Simulation summary

GFN1-xTB (tight binding) gives In4GaP3As2 (R3m, no. 160) (+1.5% strain applied along the [11-20] axis) a V/N of 26 Å^3/atom.

PET-OMat-S+D3(BJ) (machine-learned potential) gives NaCaSb (F-43m, no. 216) a V/N of 32 Å^3/atom.

r2SCAN+rVV10 gives Mg2CoSn (P63/mmc) a V/N of 18 Å^3/atom.

r2SCAN-L predicts that BeZn3Se4 (P-43m, no. 215) has a V/N of 21 Å^3/atom.

PET-OMAD-S+D3(BJ) (machine-learned potential) predicts that LiPbP (P4/nmm, no. 129) has a V/N of 19 Å^3/atom.

r2SCAN+rVV10 predicts that CuZnAl4 (I41/amd, no. 141) has a V/N of 16 Å^3/atom.

AM05 predicts that BaZnGa3 (I-4m2, no. 119) has a V/N of 21 Å^3/atom.

PBEsol gives ZnGeO3 (Amm2, no. 38) a V/N of 14 Å^3/atom.

r2SCAN+SOC predicts that B11 TiAu (P4/nmm) has a V/N of 17 Å^3/atom. As measured, TiAu (Pm-3m) has a volume of 17.23 Å³/atom (diffraction).

PBEsol predicts that CdSnZn2Te4 (I-4) has a V/N of 33 Å^3/atom.

r2SCAN gives kotulskite (PdTe) (P63/mmc) (+1.2% biaxial strain in the (10-10) plane) a V/N of 22 Å^3/atom. Measurements on unstrained PdTe (P63/mmc) find a volume of 21.17 Å³/atom (diffraction).

HSE06 predicts that Si3CGe2 (I-4m2, no. 119) (-1.2% strain applied along the [110] axis) has a V/N of 17 Å^3/atom.